BN (F-43m)
functional: DFT-PBE
shear modulus (Hill average): 384.7 GPa
Young's modulus (Hill average): 858.1 GPa
elastic constant C11: 781.3 GPa
elastic constant C12: 167.1 GPa
elastic constant C44: 447.2 GPa
measured: shear modulus = 405 GPa (cubic, polycrystal, 298 K, binderless sintered, grain size 2-12 um), Young's modulus = 900 GPa (cubic, polycrystal, sintered), C11 = 820 GPa (cubic, 298 K), C12 = 190 GPa (cubic, 298 K), C44 = 480 GPa (cubic)

Fe (No. 225)
functional: PET-OMat-S (machine-learned potential)
shear modulus (Hill average): 99.60 GPa
Young's modulus (Hill average): 228.1 GPa
elastic constant C11: 166.7 GPa
elastic constant C12: 77.17 GPa
elastic constant C44: 168.7 GPa
Poisson's ratio (Hill average): 0.145
measured: Fe (Im-3m): shear modulus = 81 GPa (298 K), Young's modulus = 210 GPa (99% Fe); Fe (bcc, Im-3m): Poisson's ratio = 0.3

half-Heusler VFeSb
functional: PBE+U
shear modulus (Hill average): 61.35 GPa
Young's modulus (Hill average): 162.6 GPa
elastic constant C11: 285.3 GPa
elastic constant C12: 90.06 GPa
elastic constant C44: 44.54 GPa

wurtzite AlAs
functional: PET-OMat-S (machine-learned potential)
shear modulus (Hill average): 40.38 GPa
Young's modulus (Hill average): 100.9 GPa
energy relative to the zinc blende structure: 2.68 meV/atom
measured: AlAs (F-43m): shear modulus = 44 GPa, Young's modulus = 116 GPa

orthorhombic GeSe
functional: DFT (LDA)
shear modulus (Hill average): 23.54 GPa
Young's modulus (Hill average): 58.76 GPa
Poisson's ratio (Hill average): 0.248

PtAs2 (Pa-3)
functional: SevenNet-0 (machine-learned potential)
shear modulus (Hill average): 26.46 GPa
Young's modulus (Hill average): 74.46 GPa
elastic constant C11: 174.9 GPa
elastic constant C12: 112.5 GPa
elastic constant C44: 23.71 GPa
Poisson's ratio (Hill average): 0.407

BaZrO3 (Pm-3m), on the lattice of BaMoO3
functional: DFT-PBE
shear modulus (Hill average): 123.4 GPa
Young's modulus (Hill average): 316.9 GPa
elastic constant C11: 474.1 GPa
elastic constant C12: 129.8 GPa
elastic constant C44: 98.49 GPa
measured: unstrained BaZrO3 (Pm-3m): shear modulus = 97.2 GPa (polycrystal, 96% dense, 298 K), Young's modulus = 240.5 GPa (polycrystal, 96% dense, 298 K)

PbTi2SnO6 (Fm-3m)
functional: MACE-MPA-0 (machine-learned potential)
shear modulus (Hill average): 86.18 GPa
Young's modulus (Hill average): 223.4 GPa
elastic constant C11: 295.8 GPa
elastic constant C12: 126.5 GPa
elastic constant C44: 87.22 GPa

InGaNSb (No. 25)
functional: MACE-MPA-0 (machine-learned potential)
remark: doubtful: it relaxed to a cell whose proportions differ from the given one's by over 8%
shear modulus (Hill average): 13.36 GPa
Young's modulus (Hill average): 37.19 GPa

ScPb2AsO6 (No. 225)
functional: MACE-MPA-0 (machine-learned potential)
shear modulus (Hill average): 69.54 GPa
Young's modulus (Hill average): 181.3 GPa
elastic constant C11: 249.7 GPa
elastic constant C12: 106.0 GPa
elastic constant C44: 68.05 GPa

MgI2 (No. 166)
functional: PET-MAD-S 1.6+D3(BJ) (machine-learned potential)
shear modulus (Hill average): 11.39 GPa
Young's modulus (Hill average): 28.23 GPa
elastic constant C11: 50.67 GPa
elastic constant C12: 12.63 GPa
elastic constant C13: 5.17 GPa
elastic constant C33: 25.97 GPa

Au4CuAl5 (P-6m2)
functional: MACE-MPA-0 (machine-learned potential)
remark: doubtful: it relaxed to a cell whose proportions differ from the given one's by over 8%
shear modulus (Hill average): 17.35 GPa
Young's modulus (Hill average): 48.96 GPa
elastic constant C11: 101.4 GPa
elastic constant C12: 78.47 GPa
elastic constant C13: 116.8 GPa
elastic constant C33: 181.4 GPa

BiNbSe4 (Cm)
functional: PET-OMat-S (machine-learned potential)
shear modulus (Hill average): 5.89 GPa
Young's modulus (Hill average): 15.53 GPa
Poisson's ratio (Hill average): 0.319
longitudinal speed of sound in a polycrystal: 1.937 km/s
transverse speed of sound in a polycrystal: 0.999 km/s
elastic Debye temperature: 108.4 K

Fe2MnPd3Ni2 (Pmmm)
functional: MACE-MPA-0 (machine-learned potential)
remark: not the ground state
shear modulus (Hill average): 73.07 GPa
Young's modulus (Hill average): 189.5 GPa

CsCa4AsO3 (No. 187)
functional: MACE-MPA-0 (machine-learned potential)
shear modulus (Hill average): 15.10 GPa
Young's modulus (Hill average): 39.66 GPa
elastic constant C11: 84.87 GPa
elastic constant C12: 50.85 GPa
elastic constant C13: 14.85 GPa
elastic constant C33: 35.86 GPa

ScGa4Al3N8 (No. 6)
functional: PET-OMat-S (machine-learned potential)
shear modulus (Hill average): 94.04 GPa
Young's modulus (Hill average): 238.0 GPa
Poisson's ratio (Hill average): 0.265
longitudinal speed of sound in a polycrystal: 8.006 km/s
transverse speed of sound in a polycrystal: 4.525 km/s
elastic Debye temperature: 660.4 K

MnZrO3 (R3c)
functional: rigid-ion Morse (force field)
remark: not the ground state
shear modulus (Hill average): 93.08 GPa
Young's modulus (Hill average): 237.5 GPa
elastic constant C11: 288.1 GPa
elastic constant C12: 108.0 GPa
elastic constant C13: 132.5 GPa
elastic constant C33: 266.6 GPa

SnBeSe2 (R-3m)
functional: PET-OMat-S (machine-learned potential)
shear modulus (Hill average): 14.45 GPa
Young's modulus (Hill average): 40.25 GPa
elastic constant C11: 72.24 GPa
elastic constant C12: 55.20 GPa
elastic constant C13: 47.15 GPa
elastic constant C33: 128.5 GPa

gahnite (ZnAl2O4)
functional: SevenNet-0 (machine-learned potential)
shear modulus (Hill average): 89.61 GPa
Young's modulus (Hill average): 231.7 GPa
elastic constant C11: 261.1 GPa
elastic constant C12: 148.7 GPa
elastic constant C44: 122.5 GPa
Poisson's ratio (Hill average): 0.293
measured: shear modulus = 95.1 GPa (gahnite, Voigt-Reuss-Hill average, Brillouin scattering), Young's modulus = 242 GPa (spinel, ceramic, fully dense), C11 = 295 GPa (spinel, single crystal, 298 K, Brillouin scattering), C12 = 163 GPa (spinel, single crystal, 298 K, Brillouin scattering), C44 = 139 GPa (spinel, single crystal, 298 K, Brillouin scattering)

TaRu3O8 (No. 65)
functional: MACE-MPA-0 (machine-learned potential)
shear modulus (Hill average): 58.81 GPa
Young's modulus (Hill average): 161.4 GPa

pyrite-type SnO2 (No. 205)
functional: PET-OMat-S+D3(BJ) (machine-learned potential)
shear modulus (Hill average): 102.4 GPa
Young's modulus (Hill average): 262.3 GPa
energy relative to the rutile structure: 75.45 meV/atom
Poisson's ratio (Hill average): 0.281
longitudinal speed of sound in a polycrystal: 6.766 km/s
transverse speed of sound in a polycrystal: 3.733 km/s
measured: SnO2 (P42/mnm): Young's modulus = 233 GPa, Poisson's ratio = 0.291 (polycrystal, 293 K); SnO2 (rutile, P42/mnm): shear modulus = 101.8 GPa, longitudinal speed of sound = 7.14 km/s (polycrystal), transverse speed of sound = 3.75 km/s (polycrystal)

zinc-blende GaAs
functional: DFT-PBE
shear modulus (Hill average): 39.86 GPa
Young's modulus (Hill average): 97.93 GPa
elastic constant C11: 98.18 GPa
elastic constant C12: 41.04 GPa
elastic constant C44: 49.83 GPa
measured: shear modulus = 46.6 GPa, Young's modulus = 118 GPa, C11 = 118.8 GPa (single crystal, 298 K, adiabatic), C12 = 53.8 GPa (zinc blende, 300 K), C44 = 59.4 GPa (zincblende, single crystal, pure)

CaMgSn2 (No. 123)
functional: PET-OMat-S (machine-learned potential)
shear modulus (Hill average): 18.44 GPa
Young's modulus (Hill average): 47.67 GPa
elastic constant C11: 59.34 GPa
elastic constant C12: 26.67 GPa
elastic constant C13: 26.54 GPa
elastic constant C33: 67.13 GPa

La3Ti2AlO9 (No. 123)
functional: MACE-MPA-0 (machine-learned potential)
shear modulus (Hill average): 92.00 GPa
Young's modulus (Hill average): 239.6 GPa
elastic constant C11: 338.7 GPa
elastic constant C12: 136.5 GPa
elastic constant C13: 138.1 GPa
elastic constant C33: 315.8 GPa

NiCu5Al2 (R-3m)
functional: EAM (force field)
shear modulus (Hill average): 28.17 GPa
Young's modulus (Hill average): 78.16 GPa
elastic constant C11: 187.9 GPa
elastic constant C12: 90.23 GPa
elastic constant C13: 68.17 GPa
elastic constant C33: 211.1 GPa

Ge3SSe2 (Immm)
functional: DFT-r2SCAN
shear modulus (Hill average): 47.48 GPa
Young's modulus (Hill average): 114.3 GPa
Poisson's ratio (Hill average): 0.203
longitudinal speed of sound in a polycrystal: 4.909 km/s
transverse speed of sound in a polycrystal: 2.996 km/s
elastic Debye temperature: 355.1 K

PbSi7C8 (No. 156)
functional: SevenNet-0 (machine-learned potential)
shear modulus (Hill average): 102.0 GPa
Young's modulus (Hill average): 256.5 GPa
elastic constant C11: 322.1 GPa
elastic constant C12: 117.1 GPa
elastic constant C13: 88.61 GPa
elastic constant C33: 350.6 GPa

half-Heusler ScPdSb
functional: DFT-PBEsol
shear modulus (Hill average): 51.23 GPa
Young's modulus (Hill average): 133.3 GPa
elastic constant C11: 164.9 GPa
elastic constant C12: 85.36 GPa
elastic constant C44: 60.68 GPa

vacancy-ordered double perovskite Cs2SnI6
functional: DFT-r2SCAN
shear modulus (Hill average): 5.43 GPa
Young's modulus (Hill average): 13.82 GPa
elastic constant C11: 14.71 GPa
elastic constant C12: 7.75 GPa
elastic constant C44: 7.32 GPa

t-Te
functional: PET-MAD-S 1.6+D3(BJ) (machine-learned potential)
shear modulus (Hill average): 9.67 GPa
Young's modulus (Hill average): 25.34 GPa
elastic constant C11: 29.17 GPa
elastic constant C12: 11.72 GPa
elastic constant C13: 21.70 GPa
elastic constant C33: 48.37 GPa
measured: shear modulus = 16.7 GPa (A8), Young's modulus = 41.4 GPa, C11 = 32.7 GPa (trigonal, single crystal, constant electric field), C12 = 9 GPa (single crystal, 293 K, ultrasonic), C13 = 25.7 GPa (single crystal), C33 = 71.7 GPa (single crystal)

Y2Sc3N5 (No. 71)
functional: DFT-PBEsol
shear modulus (Hill average): 141.8 GPa
Young's modulus (Hill average): 340.9 GPa
Poisson's ratio (Hill average): 0.202
longitudinal speed of sound in a polycrystal: 8.635 km/s
transverse speed of sound in a polycrystal: 5.278 km/s
elastic Debye temperature: 748.0 K

ZrTaNb2N4 (No. 166)
functional: MACE-MPA-0 (machine-learned potential)
shear modulus (Hill average): 72.61 GPa
Young's modulus (Hill average): 202.3 GPa
elastic constant C11: 419.9 GPa
elastic constant C12: 237.7 GPa
elastic constant C13: 296.1 GPa
elastic constant C33: 346.2 GPa